Computed values

Compound	Space group	System	Functional	Result	experiment
Fr2ZnTe2	#72	-	DD-PBE0	calculated E_g^dir 3.010 eV	-
MgSnN2	I-42d	+1% uniaxial strain along [100]	HLE16	calculated E_g^dir 1.801 eV	unstrained MgSnN2 (alloy, Fm-3m): band gap 2.3 eV
kesterite CZTSe	#82	-	DFT-HSE06	calculated E_g^dir 0.871 eV	band gap 0.96 eV (kesterite, direct, at zone centre, optical absorption)
Mg4STe3	R3m	-	HSEsol	calculated E_g^dir 2.607 eV; hole effective mass m_h* harmonically averaged over directions 0.478 m0	-